Calculated properties

Compound, Symmetry, System, Theory, Remark, Result, observed
distrontium cuprate, Immm, -, r2SCAN+U, -, computed minimum direct energy gap 1.84 eV, band gap = 1.5 eV (single-chain cuprate)
Ag3In(PO4)2, C2/m, -, r2SCAN meta-GGA, -, net magnetization 0.00 μ_B/atom, -
SrZn2N2, P-3m1, -, r2SCAN meta-GGA, -, density 6.10 g cm⁻³; signed distance to the hull of all other phases (positive above) -5 meV/atom; crystal binding energy relative to isolated atoms 3.29 eV per atom, -
Zn7Be5Si6O24, P1, -, HSE06 hybrid DFT, -, formation energy from the elements -2.46 eV per atom, -
Mg2Al2O5, Cmcm, -, r2SCAN meta-GGA, -, computed minimum direct energy gap 4.96 eV, -
MnFeF5, Pnma, (011) slab, r2SCAN+U, perhaps lowered by a distortion, surface energy γ 0.46 J m-2, -
Sc2NiCu, Pm-3m, -, r2SCAN meta-GGA, -, net magnetization 0.00 μ_B/atom, -
BaMgO2, P3121, (10-10) slab, r2SCAN meta-GGA, -, surface energy γ 1.05 J m-2, -
Ag2Zn3SiAs4, I41/a, -, r2SCAN+rVV10, -, net magnetization 0.00 μ_B/atom, -
TaNb2O5, P21/m, -, r2SCAN meta-GGA, -, net magnetization 0.00 μ_B/atom, -
silver sulphide, P1, no spin, r2SCAN+rVV10, -, cell volume per atom 20.6 Å³ per atom, Ag2S (P21/c): volume = 18.93 Å³/atom (diffraction)
NbMo2O6, Pc, -, r2SCAN+U, -, formation energy from the elements -2.40 eV per atom, -
Sr2FeAlO5, Ima2, -, r2SCAN+U, -, formation energy from the elements -2.88 eV per atom, -
Sc2VTe4, Cm, -, derived from the RPA on the spins' coupling (on r2SCAN+U's orbitals), -, RPA energy of the ferromagnetic state relative to the most stable antiparallel order 11 meV per magnetic atom, -
ZrTa2O7, Cm, -, r2SCAN+rVV10, -, formation energy from the elements -3.27 eV per atom, -
Hg2Cd3Se5, C2, -, r2SCAN+rVV10, -, computed minimum direct energy gap 1.27 eV, -
LiAlTiSe4, I-4, -, HSEsol, -, formation energy from the elements -1.10 eV per atom, -
Bi2Se, P-3m1, -, r2SCAN+rVV10, -, shear modulus 19 GPa; modulus of elasticity 50 GPa, -
Sr2Gd2O5, P-3m1, -, r2SCAN meta-GGA, -, highest magnetic moment on any atom 6.83 μ_B; magnetic polarization J 0.00 T; ferromagnetic stabilization energy relative to the lowest competing magnetic order -5 meV per magnetic atom, -
Zn4PF5, Cmcm, -, r2SCAN+rVV10, -, formation energy from the elements -1.97 eV per atom, -
Si2Se3, P-1, -, r2SCAN+rVV10, -, net magnetization 0.00 μ_B/atom, -
Sr2ScO3Cl, P-421m, (001) slab, r2SCAN+rVV10, -, E_vac − E_VBM 6.18 eV, -
ZnGa4As4S, R3m, -, HSE06 hybrid DFT, -, cell volume per atom 22.5 Å³ per atom, -
ScZr2Be3Si3, P-62m, -, r2SCAN meta-GGA, -, shear modulus 114 GPa; modulus of elasticity 265 GPa, -
CaCu2O2, I41/amd, -, r2SCANh, -, formation energy from the elements -1.56 eV per atom, -
ZnNi3S4, R3m, -, r2SCAN+rVV10, -, cell volume per atom 14.8 Å³ per atom, -
Bi2SnS5, Pmn21, -, r2SCAN+rVV10, -, computed VBM–CBM gap 0.07 eV, -
Ni2MnTiO6, R3, -, r2SCAN+U, -, bulk modulus B0 211 GPa, -
La4O5, P-3m1, -, r2SCAN meta-GGA, -, formation energy from the elements -3.40 eV per atom, -
NiIn2Te4, P-3m1, -, r2SCAN+rVV10, -, bulk modulus B0 29 GPa, -
Li2FeO3, C2/c, -, r2SCAN+U, -, formation energy from the elements -1.85 eV per atom, -
Ag4CoS3, Pc, -, r2SCAN+rVV10, -, density 6.82 g cm⁻³; signed distance to the hull of all other phases (positive above) 41 meV/atom; crystal binding energy relative to isolated atoms 3.57 eV per atom; DOS(EF) 0.13 per eV per atom, -